First-principles data

crystal	symmetry	case	theory	remark	conduction band minimum below the vacuum level [eV]	lab value
MgCdSe2	P3m1	(11-20) surface, 4.3 Å film	AM05	-	3.3	-
In2Al2N3P	Cm	(010) surface, 5.3 Å film	r2SCAN	-	4.3	-
Sc2Sb2SeTe5	Cm	(010) surface, 6.0 Å film	HSE06	-	4.3	-
ordered Ga<sub>0.2</sub>Al<sub>0.8</sub>P<sub>0.6</sub>Sb<sub>0.4</sub>	R3m, No. 160	(11-20) slab, slab thickness = 4.1 Å	PBEsol	-	3.8	-
AlBN2	R3m	(11-20) surface, 7.1 Å film	PBEsol+D3(BJ)	-	2.9	-
Ge5SSe2Te2	Cm	(010) surface, 6.0 Å film	HSE06	doubtful: the cell's symmetry or starting geometry may have kept it from a lower structure	4.3	-
Sn<sub>3</sub>SeTe<sub>2</sub>	P-3m1, No. 164	(11-20) slab, slab thickness = 4.4 Å	PBEsol	-	3.8	-
Cd4S3Se	Cm	(010) surface, 4.2 Å film	LDA	-	4.1	-
ordered In<sub>0.25</sub>Ga<sub>0.75</sub>S	-	two-dimensional (2D) nanosheet	PBE	doubtful	3.8	-
α-germanium selenide	-	two-dimensional (2D) nanosheet, 1L	LDA	-	3.7	GeSe (Pnma): electron affinity 4.27 eV (ionisation energy less the band gap)
2H-WTe2	P63/mmc	sheet, 2 layers	HSE06@PBE	-	3.3	-
BiSbTe3	-	neutral Bi-on-Sb antisite in a sheet, 20-atom cell	LDA	-	4.5	-